HSE06 run on Ca2WTiO6 [C2/m] finished: mean density of states in a window of roughly ±0.2 eV centred on EF = 0.284 states/eV per atom, isotropic shear modulus μ (Hill approximation) = 81.71 GPa, E_VRH = 215.1 GPa, νH = 0.316, polycrystalline P-wave velocity = 7.193 km s⁻¹, polycrystalline transverse sound velocity = 3.730 km s⁻¹
PBEsol run on TiPt2CoGe2 [P-6m2], at 9 GPa finished: volume change = -4.263 %
PET-OMat-S (machine-learned potential) run on RbNiO₆I [P312, No. 149] finished: volume = 16 Å³/atom
HSE06+D3 run on C2Cl16Si6 [P-1], at 3 GPa finished: longest center-to-vertex distance in the Si coordination polyhedron = 2.018 Å, volume change = -17.65 %
SCAN run on BiNiO₃ [Imma, No. 74] (remark: doubtful: it includes the strain energy of another functional's geometry) finished: formation energy from the elements = -1.2 eV/atom
PBEsol run on HfVO₄ [I4₁md, No. 109], uniaxial [100] strain of +1.5%, laterally clamped finished: total magnetic moment per atom = 0.2 Bohr magnetons per atom
LDA run on CO₂ [P4₂/mnm, No. 136], at 2 GPa finished: calculated lowest direct bandgap = 7.011 eV
r2SCAN+D3(BJ) run on C₄N₅Se₃ [P-1, No. 2], biaxial ε∥ = +2%, (001) plane finished: calculated bandgap energy = 0.0 eV
GLLB-SC run on TlPbI₂Br [Pmmm, No. 47], at 0.5 GPa finished: effective mass of electrons = 0.62 m₀
HSE06 run on Rb2SrSn2S4 [C2/m], +2% biaxial strain in the (001) plane, other dimensions held finished: calculated lowest direct bandgap = 1.526 eV, total energy per atom referenced to zero strain = 3.966 meV atom⁻¹, average in-plane stress (tensile positive) = 1.025 GPa
PET-OMat-S (machine-learned potential) run on FeCo₄Mn [P6/mmm, No. 191] (remark: doubtful: the cell is unstable against strain in DFT) finished: c44 = 38.46 GPa, νH = 0.266, polycrystalline P-wave velocity = 4.871 km s⁻¹, polycrystalline transverse sound velocity = 2.750 km s⁻¹, θD from elastic constants = 407.5 K
HSE06 run on Hf₂TiVO₈ [Imm2, No. 44] finished: largest atomic spin magnetic moment = 0.981 Bohr magnetons
PET-OMat-S (machine-learned potential) run on FePt₂Ga [I4/mmm, No. 139] finished: formation energy from the elements = -0.4 eV/atom
GFN1-xTB (tight binding) run on 3R-WS₂ (remark: doubtful: it relaxed to a cell whose proportions differ from the given one's by over 8%) finished: volume = 17 Å³/atom [measured: volume 17.74 Å³/atom (diffraction)]
PBEsol run on Mo₂S₂SeTe, atomically thin sheet, both in-plane lattice constants changed by +0.8% (remark: doubtful) finished: electron affinity = 4.3 eV
r2SCAN run on urea (CH₄N₂O) [P-42₁m, No. 113] finished: effective mass of electrons = 0.77 m₀
r2SCAN+D3(BJ)-ATM run on C22H18N4O6S2 [P21/c], +1.5% uniaxial strain along [100], other dimensions held (remark: doubtful) finished: effective mass of electrons = 5.02 m₀
MACE-MPA-0 (machine-learned potential) run on La₄BiSbS₄ [P4/mmm, No. 123] (remark: without LO-TO splitting) finished: ω_max(Γ) = 280 cm^-1
MS1 run on Bi₂Ir₂O₇ [Fd-3m, No. 227] finished: mean density of states in a window of roughly ±0.4 eV centred on EF = 0.337 states/eV per atom
BLYP+SOC run on Fe₂Rh₅Pt [I4/mmm, No. 139], biaxial ε∥ = +3%, (001) plane finished: mean density of states in a window of roughly ±0.2 eV centred on EF = 0.992 states/eV per atom, largest atomic spin magnetic moment = 3.049 Bohr magnetons, maximum on-site orbital magnetic moment (absolute value) = 0.064 Bohr magnetons
r2SCAN run on V₂WFe₂ [R-3m, No. 166] (remark: doubtful) finished: mean density of states in a window of roughly ±0.2 eV centred on EF = 0.477 states/eV per atom, spin polarisation of the electronic states near the Fermi level = -0.23 %, isotropic shear modulus μ (Hill approximation) = 98.65 GPa, E_VRH = 251.5 GPa, c11 = 336.3 GPa, c12 = 122.6 GPa
PBEsol run on TaNb₃As₂N₂ [Cm, No. 8], at 3 GPa finished: calculated bandgap energy = 0.0 eV
HSE12 run on TiTa₂Mo₅ [I4/mmm, No. 139] finished: calculated bandgap energy = 0.0 eV
HSE06 run on CrSn₂TaO₈ [Immm, No. 71] finished: volume = 11 Å³/atom
PBEsol+D3(BJ) run on GaAl5SbAs5 [Pmm2] finished: effective mass of electrons = 0.20 m₀
r2SCAN+D3(BJ) run on C10H20MgO12 [P-1], at 1 GPa finished: volume = 8 Å³/atom [measured: C10H20MgO12 (P-1) at ambient pressure: volume 8.84 Å³/atom (296 K, diffraction)]
r2SCAN run on PdPt₇Sn [Imm2, No. 44] finished: mean density of states in a window of roughly ±0.2 eV centred on EF = 0.997 states/eV per atom
MACE-MPA-0 (machine-learned potential) run on Li2O [P42/mnm] finished: volume = 10 Å³/atom [measured: Li2O (Fm-3m): volume 8.22 Å³/atom (diffraction)]
GW (G0W0 from r2SCAN) run on C₁₂H₁₄Cl₂N₂O₈ [P-1, No. 2] finished: calculated lowest direct bandgap = 6.230 eV
WC run on ScAl₆GaAs₈ [P3m1, No. 156] finished: volume = 24 Å³/atom
rVV10 run on Cr₂MoS₂Se₄ [P3m1, No. 156] finished: median optical excitation energy = 2.677 eV
PET-OMat-S (machine-learned potential) run on V₂AlN [P6₃/mmc, No. 194] finished: formation energy from the elements = -0.8 eV/atom